GGA-PBEsol run on Cd4Au4In3Sn [P-43m] finished: average volume per atom = 22.7 Å^3/atom
GGA-PBEsol run on Ga2B4AsSb5 [Pmm2] finished: average volume per atom = 20.2 Å^3/atom
PET-OMat-S (machine-learned potential) run on Sc6GeTe4S [C2/m] finished: average volume per atom = 23.7 Å^3/atom
GGA-PBEsol run on Y4AlCl5 [C2/m] finished: average volume per atom = 26.4 Å^3/atom
PET-OMat-S (machine-learned potential) run on Fe4Co3 [R-3m] finished: average volume per atom = 11.5 Å^3/atom
GGA-PBEsol run on Zr3SnSi [Cmmm] finished: average volume per atom = 20.2 Å^3/atom
GGA-PBEsol run on PdAu5Cu8 [Cmmm] (remark: doubtful: it relaxed to a cell whose proportions differ from the given one's by over 8%) finished: average volume per atom = 13.6 Å^3/atom
MACE-MPA-0 (machine-learned potential) run on CdHg3STe3 [Amm2] finished: average volume per atom = 34.2 Å^3/atom
GGA-PBEsol run on Sr2Ca3Pd2 [P-1] finished: average volume per atom = 31.0 Å^3/atom
r2SCAN meta-GGA run on VZnPt7 [Imm2] finished: average volume per atom = 14.8 Å^3/atom
r2SCAN meta-GGA run on Zn8Se4TeS3 [R3m] finished: average volume per atom = 22.2 Å^3/atom
HSE06 hybrid DFT run on BaSrB2F10 [Imm2] finished: average volume per atom = 13.4 Å^3/atom
HSE12s run on TiW5Al2 [P-4m2] finished: average volume per atom = 15.3 Å^3/atom
HSE06 hybrid DFT run on BaCaAg2Te2F2 [P4mm] finished: average volume per atom = 23.2 Å^3/atom
GGA-PBEsol run on ScHfZr5Ti [Amm2] finished: average volume per atom = 21.7 Å^3/atom
HSE06 hybrid DFT run on NbSn2 [Fddd] finished: average volume per atom = 22.2 Å^3/atom; vs measured: volume 22.19 Å³/atom (diffraction)